formula	space group	case	functional	remark	result	experimental value
Mg2Cd2Zn3O7	R3m	+2.4% biaxial strain in the (0001) plane, other dimensions held	DFT (PBE)	doubtful: the gap is so narrow that the bands may be inverted	CBM effective mass 0.13 m_0	-
ScAlO3	R32	+2% uniaxial strain along [0001]	DFT-LDA	doubtful	m_h* (harmonic average over directions) 1.729 m_0	-
RbKO8Br2	R3m	-	DFT-LDA	-	formation energy from the elements -0.6 eV/atom	-
tungsten monophosphide (WP)	P-6m2	-	DFT (PBE)	-	atomic volume 15 Å³/atom	WP (Pnma): volume 14.39 Å³/atom (diffraction)